According to r2SCAN, the (111) face of ScAl2Si (space group P4/mmm) has a workfunction of 4.20 eV. According to r2SCAN, Na2P2S6 (space group P21/m) has an E_form of -0.70 eV per atom. At the r²SCAN+U+rVV10 level, manganese tantalate (space group P42/mnm) shows a mass per unit volume of 8.06 g/cm³ and an E_hull (compound itself excluded from the hull) of 10 meV/atom. As measured, MnTa2O6 (manganotantalite, Pbcn) has a density of 8.003 g/cm³ (given as specific gravity). At the r2SCAN level, chalcopyrite MgSiN2 (space group I-42d) shows a shear modulus of 107 GPa and an E-modulus of 269 GPa. When MgSiN2 (Pna21) is measured, the shear modulus is 113 GPa (powder) and the Young's modulus is 281 GPa (powder). At the r²SCAN+rVV10 level, yttrium(III) telluride (space group Fddd) shows a magnetization M of 0.00 μB/atom. According to r2SCAN, the (130) face of ZnInGeAs3 (space group C2221) (remark: on (130), N next to Ge, H to As) has a DFT-r2SCAN reaction barrier for NH3 dissociation from the adsorbed molecular precursor of 0.93 eV, a r2SCAN TS energy for NH3 dissociation relative to the gas-phase molecule and clean surface of -0.24 eV and a r2SCAN energy of NH3 fragments coadsorbed on neighboring sites of -0.70 eV. According to r²SCAN+rVV10, the (101) face of In2MoO6 (space group P42/mnm) has a γ_surf of 1.09 J/m². At the r2SCAN level, Ba6HfO8 (space group Fm-3m) shows a shear modulus of 42 GPa and an E-modulus of 107 GPa. According to r2SCAN, Li4IrO4 (space group I4/m) has a K0 of 66 GPa. At the r²SCAN+rVV10 level, Pd2BiSb (space group P-6m2) shows a magnetization M of 0.00 μB/atom. At the r²SCAN+U level, Ba2YCoO5 (space group P21/c) shows a shear modulus of 40 GPa and an E-modulus of 104 GPa. According to r²SCAN+U, Ba2V3O9 (space group P21) has a largest local moment of 0.72 μ_B, a volume magnetization μ0M of 0.00 T and an energy change from FM to the most stable non-FM ordering of -2 meV per magnetic atom.